DFT results

hexagonal Mg<sub>2</sub>PtPb (space group No. 194) by WC => average volume per atom 20.8 Å3/atom
hexagonal B<sub>2</sub>NSb (space group No. 187) by PBE+rVV10L => average volume per atom 15.6 Å3/atom
Li2PtP2O7 (space group Imma) by PBE => average volume per atom 13.1 Å3/atom
tetragonal Ba<sub>3</sub>HfNb<sub>2</sub>O<sub>9</sub> (space group No. 123) by PBE => average volume per atom 14.3 Å3/atom
1T-phase tungsten diselenide by GFN1-xTB (tight binding) => average volume per atom 18.1 Å3/atom [measured: WSe2 (P63/mmc): volume = 20.15 Å³/atom (diffraction)]
MgRhGe3 (space group I4mm) by PET-OMat-S (machine-learned potential) => average volume per atom 18.7 Å3/atom
rhombohedral Na<sub>2</sub>FI (space group No. 166) by PBE => average volume per atom 23.8 Å3/atom
rhombohedral BaHgF<sub>4</sub> (space group No. 166) by PBE => average volume per atom 17.8 Å3/atom
CsCl-type NdCd by LAK => average volume per atom 33.0 Å3/atom
bismuth niobium telluride (BiNbTe4) (space group Imma, No. 74), -0.5% biaxial strain in the (010) plane by PET-OMAD-S (machine-learned potential) => average volume per atom 32.3 Å3/atom
tetragonal Ba<sub>2</sub>TiSnO<sub>6</sub> (space group No. 123), biaxial ε<sub>∥</sub> = -1%, (001) plane by PET-OMAD-S (machine-learned potential) => average volume per atom 13.1 Å3/atom
rhombohedral RbAuC<sub>2</sub>N<sub>2</sub> (space group No. 148), biaxial ε<sub>∥</sub> = +1.6%, (0001) plane by PBE => average volume per atom 27.8 Å3/atom [measured: unstrained RbAuC2N2 (C2/c): volume = 22.07 Å³/atom (diffraction)]
orthorhombic LuYNi<sub>2</sub>In (space group No. 38) by PBEsol => average volume per atom 19.1 Å3/atom
Pb3Ge2Si (space group P3m1), at 1.5 GPa by LDA => average volume per atom 28.0 Å3/atom
rhombohedral TbNi5Sb (space group R-3m) by PBE => average volume per atom 14.3 Å3/atom
cubic perovskite strontium cobaltite (space group No. 221), biaxial ε<sub>∥</sub> = -1%, (001) plane by MACE-MPA-0 (machine-learned potential) => average volume per atom 11.6 Å3/atom [measured: unstrained SrCoO3 (Pm-3m): volume = 11.23 Å³/atom (diffraction)]
wolframite nickel tungstate by PET-OMat-S (machine-learned potential) => average volume per atom 11.2 Å3/atom [measured: volume = 10.65 Å³/atom (diffraction)]
cubic ordered Ba<sub>0.5</sub>Sr<sub>0.5</sub>TiO<sub>3</sub> (space group No. 225), under uniaxial strain of -4.5% in the [111] direction by PET-OMat-S (machine-learned potential) => average volume per atom 12.4 Å3/atom
tetragonal PbHgSTe (space group No. 123) by RPBE => average volume per atom 30.0 Å3/atom
Sc3InN4 (space group P-43m), +1% biaxial strain in the (111) plane by PET-OMat-S+D3(BJ) (machine-learned potential) => average volume per atom 14.8 Å3/atom
triclinic ordered In<sub>0.5</sub>Ga<sub>0.25</sub>Al<sub>0.25</sub>N (space group No. 1), P1-ordered, unlike-pair fraction 67% by GFN1-xTB (tight binding) => average volume per atom 14.9 Å3/atom
trigonal Li<sub>5</sub>AgCl<sub>6</sub> (space group No. 164) by PET-MAD-S 1.6 (machine-learned potential) => average volume per atom 17.6 Å3/atom
tetragonal NiSi<sub>2</sub> (nickel disilicide) (space group No. 140) by r2SCAN => average volume per atom 12.2 Å3/atom [measured: NiSi2 (Fm-3m): volume = 13.17 Å³/atom (diffraction)]
GaAlN2 (space group Cm), -1% biaxial strain in the (100) plane by PBEsol => average volume per atom 10.8 Å3/atom
HfTiO4 (space group C2/m), +1.5% uniaxial strain along [010] by PBEsol => average volume per atom 12.6 Å3/atom
rhombohedral MnPtO<sub>3</sub> (space group No. 161) by PET-OMat-S (machine-learned potential) => average volume per atom 11.5 Å3/atom
Zn2STe (space group R3m) by PBEsol => average volume per atom 24.0 Å3/atom
monoclinic Na<sub>2</sub>Ni<sub>2</sub>B<sub>2</sub>O<sub>7</sub> (space group No. 9) by PBE+U => average volume per atom 12.3 Å3/atom
rhombohedral Sc<sub>4</sub>In<sub>3</sub>N<sub>7</sub> (space group No. 160) by vdW-DF => average volume per atom 12.6 Å3/atom
gamma′-Fe<sub>3</sub>PdN, biaxial ε<sub>∥</sub> = +1.5%, (001) plane by PBEsol => average volume per atom 11.2 Å3/atom
rhombohedral BiScO<sub>3</sub> (bismuth scandate) (space group No. 161) by SevenNet-l3i5 (machine-learned potential) => average volume per atom 14.0 Å3/atom [measured: BiScO3 (C2): volume = 13.73 Å³/atom (diffraction)]
fluorite-type CoSi2 (space group Fm-3m), -1.6% biaxial strain in the (110) plane by LDA => average volume per atom 12.1 Å3/atom [measured: unstrained CoSi2 (Fm-3m): volume = 12.87 Å³/atom (diffraction)]